Calculated properties

optB86b-vdW run on Pt (Fm-3m) finished: bulk modulus = 268 GPa [measured: bulk modulus = 278.3 GPa (fcc)]
SevenNet-0 (machine-learned potential) run on TiSi3Ge4 (P-43m) finished: bulk modulus = 79 GPa
PBE+D3(BJ) run on CdI2-type hafnium disulphide finished: bulk modulus = 40 GPa [measured: bulk modulus = 31.9 GPa]
DFT (PBE) run on CaMg2Sb2 (calcium magnesium antimonide) (P-3m1) finished: bulk modulus = 40 GPa
PW91 run on wurtzite aluminum antimonide finished: bulk modulus = 49 GPa [measured: AlSb (F-43m): bulk modulus = 58.2 GPa]
PET-MAD-S 1.6 (machine-learned potential) run on rock-salt cadmium selenide finished: bulk modulus = 63 GPa [measured: bulk modulus = 74 GPa (6-coordinate, high-pressure phase)]
DFT (PBE) run on V-Cu-Ni compound V6CuNi (Pm-3) finished: bulk modulus = 189 GPa
MACE-MPA-0 (machine-learned potential) run on Ta2MoSi6 (tantalum molybdenum silicide) (C222) finished: bulk modulus = 264 GPa
PBEsol+D3(BJ) run on Sr3AsBi (Pm-3m) finished: bulk modulus = 34 GPa
PET-MAD-S 1.6 (machine-learned potential) run on Hf2AuCuSi4 (hafnium gold copper silicide) (P-4m2) finished: bulk modulus = 129 GPa
PET-OMat-S (machine-learned potential) run on InYAl2N4 (indium yttrium aluminum nitride) (P-42m) finished: bulk modulus = 145 GPa
rigid-ion Morse (force field) run on Mg4Zn3O7 (magnesium zinc oxide) (Imm2) finished: bulk modulus = 177 GPa
PET-OMat-S (machine-learned potential) run on zinc-blende Si0.5Ge0.5 (F-43m), under 4 GPa pressure finished: bulk modulus = 89 GPa
GFN1-xTB (tight binding) run on Al6P4SbAs (Pm) finished: bulk modulus = 68 GPa
PET-OMat-S (machine-learned potential) run on GaAl6As5Sb2 (R3m) finished: bulk modulus = 59 GPa
PET-OMat-S (machine-learned potential) run on MnFe2 (Fmmm) finished: bulk modulus = 169 GPa
DFT (PBEsol) run on GaAs (Fm-3m), on the lattice of InAs finished: bulk modulus = 29 GPa [measured: unstrained GaAs (F-43m): bulk modulus = 75.4 GPa (single crystal, 298 K, from single-crystal elastic constants)]
PET-OMat-S (machine-learned potential) run on La-Ni-Ag compound LaNiAg (P-62m) finished: bulk modulus = 71 GPa
SevenNet-0 (machine-learned potential) run on ordered AlAs0.5Sb0.5 (P3m1) finished: bulk modulus = 56 GPa
DFT (PBEsol) run on Rb4PtPd (R-3m), on the lattice of K4PtPd finished: bulk modulus = 21 GPa
PET-OMAD-S (machine-learned potential) run on Ta4VC5 (tantalum vanadium carbide) (R-3m) finished: bulk modulus = 301 GPa
PET-MAD-S 1.6 (machine-learned potential) run on SnCd2F6 (tin cadmium fluoride) (Cmmm) finished: bulk modulus = 98 GPa
PBE+D3 run on Na6CdBr8 (Fm-3m) finished: bulk modulus = 18 GPa
PET-OMat-S (machine-learned potential) run on Mn-Fe compound Mn3Fe5 (Im-3m) finished: bulk modulus = 210 GPa
GFN1-xTB (tight binding) run on ZrSi5N8 (Pm) finished: bulk modulus = 153 GPa
PET-OMat-S (machine-learned potential) run on Ag-In-Sn compound Ag3In4Sn (Pm) finished: bulk modulus = 45 GPa
SevenNet-0 (machine-learned potential) run on Sr2ZrPbO6 (strontium zirconium lead oxide) (P4mm) finished: bulk modulus = 104 GPa
MACE-MPA-0 (machine-learned potential) run on Nb-Ru-Fe compound Nb2RuFe (P4/mmm) finished: bulk modulus = 201 GPa
vdW-DF-cx run on yttrium trialuminide (YAl3) (Pm-3m), at the lattice parameters of YPt3 finished: bulk modulus = 128 GPa
MACE-MPA-0+D3(BJ) (machine-learned potential) run on HAlO2 (Pmmn) finished: bulk modulus = 75 GPa [measured: HAlO2 (phase not stated): bulk modulus = 134 GPa]
MACE-MPA-0 (machine-learned potential) run on PbCO4 (P4/nbm) finished: bulk modulus = 56 GPa
SevenNet-0 (machine-learned potential) run on ordered Hf0.25Zr0.75O2 (P2) finished: bulk modulus = 152 GPa